Simulation summary

With r2SCAN+D3(BJ), we obtain for HgI (No. 67) (remark: doubtful: it relaxed to a cell whose proportions differ from the given one's by over 8%) a lowest Γ-point phonon frequency excluding acoustic modes (imaginary reported as negative) of -82.17 cm⁻¹.
With GGA-PBEsol, we obtain for AgCuTl₂Se₄ (No. 121) an elastic stiffness coefficient c33 of 60.92 GPa, an elastic stiffness coefficient c44 of 22.96 GPa, a highest Γ-point phonon frequency of the simulation cell of 195.9 cm⁻¹, a Poisson's ratio (Voigt–Reuss–Hill average) of 0.369, a speed of sound (longitudinal, polycrystalline) of 3.242 km s⁻¹ and a transverse wave speed cT in a polycrystalline solid of 1.478 km s⁻¹.
With TPSS, we obtain for ordered Hg₀.₈Mg₀.₂S (No. 166) (remark: doubtful) a near-Fermi-level density of states (DOS, window half-width ≈ 0.2 eV) of 0.367 states/eV per atom.
Calculations on ZnGa₂Se₂S₂ (No. 5) with DFT-LDA yield a computed electronic band gap of 1.39 eV.
With rVV10, we obtain for HfSn₂Te₆ (No. 164) (+2% biaxial strain in the (0001) plane) (remark: without LO-TO splitting) a highest optical phonon frequency at Γ of 160 cm⁻¹.
With SCAN, we obtain for Li₂ThSnSe₄ (No. 10) (remark: doubtful: it includes the strain energy of another functional's geometry) an enthalpy of formation of -1.33 eV per atom.
With GFN1-xTB (tight binding), we obtain for hcp Ru (P63/mmc) a volume of 14.0 Å3/atom. In experiments on it, the volume is 13.55 Å³/atom (diffraction).
With r2SCAN+D3(BJ), we obtain for La₂GaSbTe₆ (No. 8) (remark: without LO-TO splitting) a highest optical phonon frequency at Γ of 243 cm⁻¹.
Calculations on AgCuIn₂ (No. 38) with GGA-PBEsol yield a speed of sound (longitudinal, polycrystalline) of 3.517 km s⁻¹, a transverse wave speed cT in a polycrystalline solid of 1.586 km s⁻¹ and an elastic Debye temperature θD of 200.4 K.
Calculations on MgZrNi2 (Fm-3m) with PET-MAD-S 1.6 (machine-learned potential) (remark: without LO-TO splitting) yield a highest optical phonon frequency at Γ of 292 cm⁻¹.
Calculations on ScRu6P4 (P-6m2) with AM05 yield an enthalpy of formation of -0.80 eV per atom.
Calculations on ordered AgGaS₀.₅Te₁.₅ (No. 5) (at 3 GPa) with r²SCAN (remark: without LO-TO splitting) yield a highest optical phonon frequency at Γ of 342 cm⁻¹.
Calculations on MgVO₃ (No. 63) (-1% uniaxial strain along [001]) with SCAN+rVV10 yield a largest single-site spin moment (m_max) of 1.014 μB.
With GGA-PBEsol, we obtain for CaSc2ZrO6 (R-3) an elastic Debye temperature θD of 601.2 K.
With BLYP, we obtain for CrSnO2 (P63/mmc) (remark: doubtful: it includes the strain energy of another functional's geometry) an enthalpy of formation of -1.55 eV per atom.
Calculations on Hf₃Si₄C₇ (No. 160) (on the lattice of Ti3Si4C7) with vdW-DF3-opt2 yield a computed electronic band gap of 0.70 eV.